Compound & Space group & System & Method & Remark & Result & lab value \\
\hline
orthorhombic FePI & Pmn2$_1$, no. 31 & - & DFT (PBEsol) & - & cell parameter a 3.540 Å; lattice parameter b 5.046 Å; c 5.833 Å & - \\
SnGeSeTe & R3m & - & PET-OMAD-S (machine-learned potential) & - & mean atomic volume 26.4 Å³/atom & - \\
trigonal HfWN & P31m, no. 157 & neutral N vacancy (V$_{N}$) (site 1 of 2), 27-atom cell, μ$_i$ = μ$_i$(pure element) & rSCAN & doubtful: it includes the strain energy of another functional's geometry & defect formation energy 3.33 eV & - \\
hexagonal KMgSb & P6$_3$mc, no. 186 & - & DFT (PBEsol) & - & cell parameter a 4.803 Å; c 11.65 Å; density ρ 2.642 g cm⁻³; mean nearest-neighbour (NN) spacing 3.038 Å; shortest interatomic distance d$_{min}$ 2.789 Å & - \\
hexagonal TiO$_2$(11$\bar{2}$0) & P6$_2$22, no. 180 & 12.4 Å slab & hybrid DFT (HSE06) & - & EA 3.57 eV & TiO2 (rutile, P42/mnm): electron affinity = 4 eV (single crystal, derived from Au barrier height, assuming effective mass 9 m0, Au Schottky barrier) \\
orthorhombic CrFeTe$_2$ & Imm2, no. 44 & - & DFT (LDA) & - & net magnetization 1.45 Bohr magnetons per atom & - \\
orthorhombic AuGa & Pnma, no. 62 & - & DFT (PBEsol) & - & mean atomic volume 17.5 Å³/atom & volume = 17.14 Å³/atom (diffraction) \\
cubic ordered CaTe$_{0.25}$Se$_{0.75}$ & Pm$\bar{3}$m, no. 221 & - & DFT (LDA) & - & G$_{VRH}$ 35.66 GPa; VRH Young's modulus 87.31 GPa; CaTe–CaSe mixing energy (Fm$\bar{3}$m endmembers as reference) 38.02 meV per atom; VRH Poisson's ratio 0.224; longitudinal wave speed c$_L$ in a polycrystal 4.902 km/s; speed of sound (shear waves, polycrystal) 2.923 km/s & - \\
GeBi4Te7 & P-3m1 & neutral Te vacancy (site 4 of 4), 36-atom cell & rVV10 & - & computed width of the largest electronic gap close to E$_F$ 0.442 eV; computed electronic gap between occupied and empty levels 0.442 eV & undoped GeBi4Te7 (P-3m1): band gap = 0.21 eV (electrical resistivity) \\
Si6Ge2CSn3 & Cm & - & DFT (PBE) & doubtful: it includes the strain energy of another functional's geometry & formation enthalpy 0.32 eV atom⁻¹ & - \\
MoFePt2 & P4/mmm & (110) surface, 7.7 Å film & DFT (PBE) & - & WF 4.52 eV & - \\
monoclinic ordered Ge$_{0.25}$Si$_{0.75}$ & Cm, no. 8 & Ga dopant on a Si site (Ga$_{Si}$) (site 6 of 9), 1/18 substitution & DFT (r2SCAN) & doubtful: it includes the strain energy of another functional's geometry & substitution energy 0.48 eV & - \\
trigonal SnSSe & P3m1, no. 156 & 2D sheet, 2-layer-thick film & revTPSS & - & EA 5.45 eV & - \\
Ge3Sn & P3m1 & (11-20) surface, 4.2 Å film, hydrogen-capped & WC & - & E$_{vac}$ − E$_{VBM}$ 5.29 eV & - \\
Rb$_2$CaH$_4$ & - & (001)-oriented film, ~15 Å thick, outermost H replaced by Br & DFT (PBEsol) & - & EA 2.40 eV & - \\
rhombohedral SrZrAs$_2$ & R$\bar{3}$m, no. 166 & neutral antisite Zr on the Sr sublattice (Zr$_{Sr}$), calculated in a cell of 28 atoms & DFT (LDA) & - & density of states within about 0.4 eV of the Fermi energy 0.252 states/eV per atom & - \\
monoclinic CaBrCl(110) & P2/m, no. 10 & 10.6 Å slab & DFT (r2SCAN) & - & EA 1.99 eV & - \\
HgZn7Se4S4 & Pm & - & DFT (PBE) & - & density ρ 5.049 g cm⁻³; mean nearest-neighbour (NN) spacing 2.407 Å; cell parameter a 6.927 Å; lattice parameter b 3.992 Å; c 13.11 Å; lattice angle β of the conventional cell 90.15 deg & - \\
hexagonal Na$_6$ZnSe$_4$ & P6$_3$mc, no. 186 & - & PET-OMat-S (machine-learned potential) & - & formation enthalpy -1.02 eV atom⁻¹ & - \\
HfZrTiN3 & P3m1 & neutral Zr vacancy, 24-atom cell & DFT (PBEsol) & - & density of states within about 0.4 eV of the Fermi energy 0.312 states/eV per atom & - \\
InGa2Sb3 & I-4m2 & (100) surface, 8.8 Å film & DFT (r2SCAN) & - & E$_{surf}$ 0.50 J/m2 & - \\
rhombohedral Zr$_2$IrAuSn$_2$(11$\bar{2}$0) & R3m, no. 160 & 9.0 Å slab & DFT (PBE) & - & WF 4.12 eV & - \\
rhombohedral TiNbC$_2$(11$\bar{2}$0) & R$\bar{3}$m, no. 166 & 9.3 Å slab & DFT (PBEsol) & - & mean nearest-neighbour (NN) spacing 2.116 Å; height difference between the highest and lowest nuclei in the film 7.706 Å; shortest interatomic distance d$_{min}$ 2.030 Å & - \\
L12 AgPt$_3$(111) & Pm$\bar{3}$m, no. 221 & 9.1 Å slab & PET-MAD-S 1.6 (machine-learned potential) & - & E$_{surf}$ 1.40 J/m2 & - \\